Simulation summary

| compound | space group | system | method | remark | result | measured |
|---|---|---|---|---|---|---|
| quaternary Heusler GaCoFeCr | - | - | DFT (PBEsol) | doubtful | density 8.139 g cm⁻³; mean nearest-neighbour distance 2.502 Å; unit-cell edge length a 5.779 Å; average Ga-site bond length (8 nearest neighbors) 2.502 Å | a = 5.79 Å (polycrystal, 295 K, X-ray diffraction) |
| AlIn3P3As | R3m | - | DFT (PBE) | - | unit-cell edge length a 8.327 Å; length of lattice vector c 10.23 Å; density 4.374 g cm⁻³; mean nearest-neighbour distance 2.485 Å | - |
| ordered Zr0.4Ti0.6N | C2/m | +1.2% [001] uniaxial strain | DFT (PBE) | - | near-Fermi-level density of states (DOS, window half-width ≈ 0.2 eV) 0.424 states/eV per atom; energy relative to the unstrained structure 1.601 meV/atom; uniaxial stress (+ tensile, − compressive) 4.109 GPa | - |
| SiC (silicon carbide) | Pmma | - | PBE+D3(BJ) | - | near-Fermi-level density of states (DOS, window half-width ≈ 0.2 eV) 0.205 states/eV per atom; mean Fermi velocity ⟨vF⟩ 8.020 10⁵ m/s | - |